How well do first-principles methods describe GdBi2O4I (P4/mmm)?

Lattice constant a
- calculated, DFT-PBEsol: 3.918 Å
- lab: 3.926 Å (powder, diffraction)

Lattice constant c
- calculated, DFT-PBEsol: 9.508 Å
- lab: 9.578 Å (powder, diffraction)

Volume
- calculated, r²SCAN+rVV10: 18.44 Å³/atom
- calculated, PET-OMat-S (machine-learned potential): 19.25 Å³/atom
- calculated, DFT-PBEsol: 18.24 Å³/atom
- calculated, DFT-PBE: 19.26 Å³/atom
- calculated, DFT-r2SCAN: 18.79 Å³/atom
- calculated, MACE-MPA-0 (machine-learned potential): 19.08 Å³/atom
- lab: 18.45 Å³/atom (diffraction)